| Crystal | Symmetry | Theory | Remark | Highest optical phonon frequency at Γ [cm⁻¹] | measured |
|---|---|---|---|---|---|
| BaTe (barium telluride) | Pm-3m, no. 221 | r²SCAN+rVV10 | without LO-TO splitting | 75 | - |
| GaCrF5 | Immm | r²SCAN+U | has imaginary modes; without LO-TO splitting | 616 | - |
| CaV2O6 (calcium metavanadate) | P-31m, no. 162 | r2SCAN | has imaginary modes; without LO-TO splitting | 737 | CaV2O6 (C2/m): highest zone-centre phonon 958 cm⁻¹ (powder, Raman spectroscopy) |
| BaC2 (barium carbide) | C2/c, no. 15 | r2SCAN | without LO-TO splitting | 1897 | BaC2 (I4/mmm): highest zone-centre phonon 1833 cm⁻¹ (Raman) |
| Bi4Au3Pr3 | I-43d, no. 220 | r²SCAN+rVV10 | without LO-TO splitting | 138 | - |
| Hf7CeO16 | P-1, no. 2 | r2SCAN | without LO-TO splitting | 767 | - |
| ZrPbS3 | Pnma, no. 62 | r2SCAN | without LO-TO splitting | 335 | - |
| USr2Cs3Se6 | C2/m, no. 12 | r²SCAN+rVV10 | without LO-TO splitting | 184 | - |
| TaY3O7 | P-1, no. 2 | r2SCAN | without LO-TO splitting | 903 | - |
| orthorhombic cobalt ditelluride | - | r2SCAN | without LO-TO splitting | 219 | - |
| TiMgCu2Se4 | I-42m, no. 121 | r2SCAN | without LO-TO splitting | 327 | - |
| Sr3TiRuO7 | I4mm | r2SCAN | has imaginary modes; without LO-TO splitting | 681 | - |
| Ni2BaP4 | I4/mmm, no. 139 | r2SCAN | without LO-TO splitting | 455 | - |
| orthorhombic iodine | Cmce, no. 64 | r²SCAN+rVV10 | has imaginary modes; without LO-TO splitting | 174 | highest zone-centre phonon 189.3 cm⁻¹ (Raman spectroscopy) |
| Ag2CaSe2 | P-3m1, no. 164 | r2SCAN | without LO-TO splitting | 191 | - |
| SrMn2F6 | C2/m | r²SCAN+U | without LO-TO splitting | 440 | - |
| CsDyS2 | P63/mmc | r²SCAN+rVV10 | without LO-TO splitting | 291 | - |
| BaSr2GaO4F | I4/mcm | r2SCAN | without LO-TO splitting | 660 | - |
| PNF2 | Cmc21 | r²SCAN+rVV10 | without LO-TO splitting | 1370 | - |
| InBaP | Pnma, no. 62 | r²SCAN+rVV10 | without LO-TO splitting | 305 | - |
| PtIn8O8 | Fm-3m | r2SCAN | without LO-TO splitting | 626 | - |
| AlPO4 (aluminum phosphate) | P6_222, no. 180 | r2SCAN | has imaginary modes; without LO-TO splitting | 1264 | - |
| NiCo3O8 | R-3m | r²SCAN+U+rVV10 | without LO-TO splitting | 650 | - |
| luzonite-type In0.25Ga0.75N | - | r2SCAN | without LO-TO splitting | 671 | - |